At the r2SCAN meta-GGA level, titanium disulfide [R$\bar{3}$m] shows a theoretical lowest direct bandgap of 0.626 eV. At the HSE06+D3 level, InSH [Pm] shows a theoretical lowest direct bandgap of 2.621 eV. According to evGW@r²SCAN, BaSrO4 [C2/m] (at 4 GPa) has a theoretical lowest direct bandgap of 5.413 eV and a median of the energy distribution of optical transitions of 12.99 eV. According to HSE06 hybrid DFT, ZrTiSnS$_{6}$ [P3m1] has a theoretical lowest direct bandgap of 1.456 eV. According to HSE06+D3, C$_{10}$H$_{8}$As$_{3}$O$_{6}$Nb [C2] has a theoretical lowest direct bandgap of 2.829 eV. In the lab, GaAlO3 (alloy, R-3c) shows a band gap of 6.45 eV (film, XPS energy-loss onset). According to HSE06 hybrid DFT, GaAlO$_{3}$ [Pnma] has a theoretical lowest direct bandgap of 4.610 eV and a median of the energy distribution of optical transitions of 12.69 eV. At the r²SCAN0 level, SbS$_{2}$ [C2/m] shows a theoretical lowest direct bandgap of 3.014 eV. At the rev-vdW-DF2 level, C$_{2}$H$_{7}$N$_{3}$O$_{2}$ [P$\bar{1}$] (at 2 GPa) shows a theoretical lowest direct bandgap of 3.660 eV.